DFT results

[PBE+D4] Rb2BrI (No. 123), (110) facet, 17.7 Å film: calculated band gap = 4.07 eV
[DFT (LDA)] WMoS4 (No. 59), two-dimensional (2D) nanosheet, 1 layer: calculated band gap = 1.80 eV [observed: WMoS4 (alloy, P63/mmc): optical gap 1.87 eV (1 layer, reflectance contrast at room temperature)]
[DFT-HSE06] perovskite potassium magnesium trifluoride (No. 221): calculated band gap = 9.53 eV
[DFT-r2SCAN] cubic potassium tantalum oxide: calculated band gap = 2.58 eV [observed: band gap 3.5 eV (n-type)]
[rVV10] In2BrI (No. 38): calculated band gap = 1.11 eV
[DFT-PBE] Hf2GaSi (Pmn21): calculated band gap = 0.00 eV
[PBE0@PBE] SnGeO4 (No. 14), (010) facet, 4.7 Å film: calculated band gap = 4.22 eV
[PBE0@PBE] HfZrPt2Se8, two-dimensional (2D) nanosheet: calculated band gap = 2.17 eV
[AM05] MgCd2HgSe4 (No. 8), (010) facet, 8.6 Å film: calculated band gap = 1.59 eV
[DFT-r2SCAN] LiBaBi (No. 187), (11-20) facet, 7.3 Å film (remark: doubtful: the gap is so narrow that the bands may be crossed or inverted): calculated band gap = 0.12 eV
[r2SCAN+D4] La4AgAuCu2Se8 (No. 3): calculated band gap = 1.27 eV
[DFT-PBE] CdInAlO4 (No. 160), (11-20) facet, 8.4 Å film: calculated band gap = 1.16 eV
[DFT-r2SCAN] Fe2CoPd (No. 123), (110) facet, 7.8 Å film: calculated band gap = 0.00 eV
[DFT-HSE06] SiGe3O8 (No. 3): calculated band gap = 4.65 eV
[DFT-HSE06] Sr2HfZrO6 (No. 87), (100) facet, 11.5 Å film: calculated band gap = 5.32 eV
[PBE+D3(BJ)] WCTe (No. 36), two-dimensional (2D) nanosheet, 3 layers: calculated band gap = 0.00 eV
[DFT-PBEsol] Rb2SbBr6 (Fm-3m), (111) surface, 18.4 Å film: calculated band gap = 0.00 eV
[DFT-PBEsol] CoFe (No. 67): calculated band gap = 0.00 eV [observed: CoFe (phase not stated): band gap 0 eV (metallic, no gap)]
[DFT (LDA)] InGaSbAs (R3m), (11-20) surface, 6.5 Å film (remark: doubtful: the gap is so narrow that the bands may be crossed or inverted): calculated band gap = 0.14 eV
[rVV10] SnSiTe (No. 129), two-dimensional (2D) nanosheet, 1 layer: calculated band gap = 0.00 eV
[DFT-PBEsol] Hf3MoW2C3N3 (No. 157): calculated band gap = 0.00 eV
[HSE03] monoclinic indium orthoniobate, (001) facet, 10.3 Å film: calculated band gap = 3.88 eV
[HSE06@PBE] w-BN (P63mc), (11-20) surface, 5.1 Å film: calculated band gap = 5.43 eV [observed: bulk BN (phase not stated): band gap 6.4 eV (300 K, indirect)]
[DFT-HSE06] In3PAsSb (No. 44), (100) facet, 8.6 Å film: calculated band gap = 1.40 eV